Calculated properties

[DFT-HSE06] Zn2SnAs2Se in I-4m2, tetragonal, temperature: 300: κ_L along c at 300 K (HSE06, phonon BTE) = 10.16 W/(m·K)
[HSE06+D3] Al2CS in R-3m, rhombohedral, temperature: 300: κ_L along c at 300 K (HSE06, phonon BTE) = 5.70 W/(m·K)
[HSE06+D3] BS in C2/m, temperature: 300: κ_L along c at 300 K (HSE06, phonon BTE) = 126.47 W/(m·K)
[DFT-HSE06] CuTaO3 in R-3c, temperature: 300: κ_L along c at 300 K (HSE06, phonon BTE) = 6.01 W/(m·K)
[DFT-HSE06] Mg2BN2Br in P-6m2, temperature: 300: κ_L along c at 300 K (HSE06, phonon BTE) = 5.12 W/(m·K)
[DFT-HSE06] Sn2GeRuS4 in Cmc2_1, orthorhombic, temperature: 300: κ_L along c at 300 K (HSE06, phonon BTE) = 3.75 W/(m·K)
[DFT-HSE06] Si3As4 in C2/m, temperature: 300: κ_L along c at 300 K (HSE06, phonon BTE) = 6.68 W/(m·K)
[DFT-HSE06] zincblende ZnS, temperature: 300: κ_L along c at 300 K (HSE06, phonon BTE) = 35.39 W/(m·K); vs expt.: thermal conductivity 18.6 W/(m K) (polycrystal, 99.99% dense, 300 K, steady-state longitudinal heat flow)
[DFT-HSE06] SnGeSi2 in I-42d, temperature: 300: κ_L along c at 300 K (HSE06, phonon BTE) = 52.84 W/(m·K), HSE06 isotope effect P = κ_pure/κ_nat − 1 on the lattice thermal conductivity at 300 K = 28.1 %
[DFT-HSE06] Be2B2O5 in Cm, monoclinic, temperature: 300: κ_L along c at 300 K (HSE06, phonon BTE) = 66.56 W/(m·K)
[DFT-HSE06] BeCo2O4 in Pnma, orthorhombic, temperature: 300: κ_L along c at 300 K (HSE06, phonon BTE) = 83.00 W/(m·K)
[DFT-HSE06] BiVO4 in P2_1/c, monoclinic, temperature: 300: κ_L along c at 300 K (HSE06, phonon BTE) = 1.80 W/(m·K); vs expt.: BiVO4 (C2/c): thermal conductivity 1.74 W/(m K) (polycrystal, 96% dense, 295 K, laser flash diffusivity with DSC heat capacity)
[DFT-HSE06] brannerite-type MgV2O6 in C2/m, temperature: 300: κ_L along c at 300 K (HSE06, phonon BTE) = 2.33 W/(m·K)
[DFT-HSE06] Al2HfTi2O9 in R-3c, rhombohedral, temperature: 300: κ_L along c at 300 K (HSE06, phonon BTE) = 6.57 W/(m·K)
[DFT-HSE06] Pb3Cu8ZnO8 in P2, temperature: 300: κ_L along c at 300 K (HSE06, phonon BTE) = 2.74 W/(m·K)
[DFT-HSE06] BaMgPt2O6 in P63/mcm, temperature: 300: κ_L along c at 300 K (HSE06, phonon BTE) = 2.87 W/(m·K)
[DFT-HSE06] rutile SnO2 in P4_2/mnm, tetragonal, temperature: 300: κ_L along c at 300 K (HSE06, phonon BTE) = 61.13 W/(m·K); vs expt.: thermal conductivity 51.4 W/(m K) (tetragonal, single crystal, along c, 298 K, laser flash)
[DFT-HSE06] ScRh(BO3)2 in R-3, rhombohedral, temperature: 300: κ_L along c at 300 K (HSE06, phonon BTE) = 21.10 W/(m·K)
[DFT-HSE06] MgGa2GeN4 in Pmn2_1, orthorhombic, temperature: 300: κ_L along c at 300 K (HSE06, phonon BTE) = 99.10 W/(m·K)
[DFT-HSE06] θ-Al2O3, temperature: 300, grain: 20: κ_L along c at 300 K (HSE06, phonon BTE) = 33.96 W/(m·K); vs expt.: Al2O3 (sapphire, R-3c): thermal conductivity 36.8 W/(m K) (single crystal, along c, 298 K, laser flash)
[DFT-HSE06] Mg3Sb2 in P-3m1, trigonal, temperature: 300: κ_L along c at 300 K (HSE06, phonon BTE) = 1.42 W/(m·K); vs expt.: thermal conductivity 1.4 W/(m K) (300 K, lattice part, undoped p-type, approximate)
[DFT-HSE06] SnS2 in Fd-3m, cubic, temperature: 300: κ_L along c at 300 K (HSE06, phonon BTE) = 6.41 W/(m·K), HSE06 isotope effect P = κ_pure/κ_nat − 1 on the lattice thermal conductivity at 300 K = 1.8 %; vs expt.: SnS2 (P-3m1): thermal conductivity 3.45 W/(m K) (nanostructure, 16 nm, in the basal plane, 295 K, microfabricated thermoelectric measurement platform)
[DFT-HSE06] HgGa2O4 in Pnma, orthorhombic, temperature: 300: κ_L along c at 300 K (HSE06, phonon BTE) = 3.62 W/(m·K)
[DFT-HSE06] TiGeO4 in Cmmm, orthorhombic, temperature: 300: κ_L along c at 300 K (HSE06, phonon BTE) = 27.17 W/(m·K)